Formula	Symmetry	Case	Method	Remark	Result	measured
Mo2SSe2Te	Cm	-	PBE+D3(BJ)	-	calculated minimum direct energy gap 0.866 eV	-
Al4NPAs2	Cm	biaxially strained by +1.5% in the (001) plane	DFT-r2SCAN	-	calculated minimum direct energy gap 0.286 eV	-
wurtzite aluminium antimonide	P63mc	biaxially strained by +1% in the (11-20) plane	AM05	-	calculated minimum direct energy gap 1.026 eV	unstrained AlSb (F-43m): smallest direct gap 2.3 eV
S (sulphur)	P3121	-	PBE0@PBE	-	calculated minimum direct energy gap 3.866 eV	-
α-Ga2O3	R-3c	-1.5% biaxial strain in the (0001) plane	HSE06@PBE	-	calculated minimum direct energy gap 4.814 eV	unstrained Ga2O3 (α (corundum), R-3c): smallest direct gap 5.3 eV
wurtzite gallium(III) phosphide	P63mc	-	HSE06@PBE	-	calculated minimum direct energy gap 2.180 eV	GaP (wurtzite, P63mc): band gap 2.13 eV (nanostructure, 4 K)
SnBaO2	R3m	-	PBE0@PBE	-	calculated minimum direct energy gap 3.869 eV	-
AlB3N4	Amm2	under 2 GPa pressure	DFT-HSE06	-	calculated minimum direct energy gap 4.123 eV	-
Ti2GaTlS6	Pmm2	biaxially strained by +1.6% in the (001) plane	PBE+rVV10L	doubtful: the gap is so narrow that the bands may be crossed or inverted	calculated minimum direct energy gap 0.308 eV	-
rock-salt rubidium chloride	Fm-3m	under 1 GPa pressure	GW (G₀W₀@PBE)	-	calculated minimum direct energy gap 7.966 eV	RbCl (Fm-3m) at ambient pressure: band gap 8.3 eV
Ba2OTe	R-3m	(11-20) biaxial strain, ε_∥ = +1.5%, ε_⊥ = 0	DFT (LDA)	-	calculated minimum direct energy gap 1.441 eV	unstrained Ba2OTe (P4/nmm): optical gap 3.0 eV (approximate value)
HgNa4P2	R-3m	-	DFT-r2SCAN	-	calculated minimum direct energy gap 1.527 eV	-
Hf2GeTiO8	P-42m	lattice fixed to that of Hf2ZrTiO8	DFT (LDA)	-	calculated minimum direct energy gap 2.269 eV	-
YNbO4 (yttrium orthoniobate)	I-4m2	-	DFT-r2SCAN	-	calculated minimum direct energy gap 2.750 eV	YNbO4 (C2/c): optical gap 4.3 eV (luminescence excitation spectrum)
CuBiSrS3	Cmcm	-	DFT-HSE06	-	calculated minimum direct energy gap 2.548 eV	-
MoWO6	P4/nmm	biaxially strained by +1% in the (110) plane	HSE06@PBE	-	calculated minimum direct energy gap 1.409 eV	-
LuGaO3	R3	-	r²SCANh	-	calculated minimum direct energy gap 4.772 eV	-
PbF2 (lead difluoride)	Fm-3m	biaxially strained by +3% in the (111) plane	HSE06@PBE	-	calculated minimum direct energy gap 5.853 eV	unstrained PbF2 (CaF2 type, Fm-3m): band gap 5.0 eV (approximate)
AlGa2P3	P63mc	-	optB88-vdW	-	calculated minimum direct energy gap 1.495 eV	-
CdI2-type hafnium disulphide	-	-	DFT (LDA)	-	calculated minimum direct energy gap 1.574 eV	-
Al6Se7	P21/m	biaxially strained by +2% in the (100) plane	DFT-HSE06	doubtful: the step to a band edge, which was taken from another method's bands, may not hold here	calculated minimum direct energy gap 0.577 eV	-
YCrO3	Pnma	spins alternating (001) planes	DFT-HSE06	-	calculated minimum direct energy gap 4.176 eV; maximum local spin moment 2.850 Bohr magnetons	YCrO3 (orthorhombic perovskite, Pnma): ordered moment 2.45 μB (for Cr, 12 K, neutron powder diffraction)
Cd3Mg2Se4Te	Cm	-	HSE06@PBE	-	calculated minimum direct energy gap 1.788 eV	-
Li2GeS3 (lithium metathiogermanate)	Cc	+1.12% shear, axes [001] and [010]	HSE06@PBE	-	calculated minimum direct energy gap 3.420 eV	-
Al3InP4	R3m	-	mBJ	-	calculated minimum direct energy gap 2.616 eV	-
CdHgSe2	P3m1	under 4 GPa pressure	DFT-HSE06	-	calculated minimum direct energy gap 0.339 eV	-
trigonal elemental selenium	P3221	ε_[0001] = +2%, uniaxial	optB88-vdW	-	calculated minimum direct energy gap 0.399 eV	unstrained Se (P3221): smallest direct gap 1.95 eV (at an unstated temperature)
WSeTe	-	2D sheet	HSE06@PBE	-	calculated minimum direct energy gap 1.749 eV	-
rutile TiO2	P42/mnm	+2.25% biaxial strain in the (001) plane, other dimensions held	PBE0	-	calculated minimum direct energy gap 4.019 eV	unstrained TiO2 (rutile, P42/mnm): smallest direct gap 3.2 eV
zinc-blende cadmium(II) sulfide	-	ε_[111] = +1.5%, uniaxial	GW (G₀W₀@LDA)	-	calculated minimum direct energy gap 1.951 eV	unstrained CdS (zincblende, F-43m): band gap 2.4 eV (300 K, direct)
NaCl-type strontium monoselenide	-	-	HSE03	-	calculated minimum direct energy gap 3.466 eV	smallest direct gap 4.47 eV (NaCl structure, 2 K, at X)
TiSnSi2O8	I-4m2	-	DFT-HSE06	-	calculated minimum direct energy gap 4.749 eV	-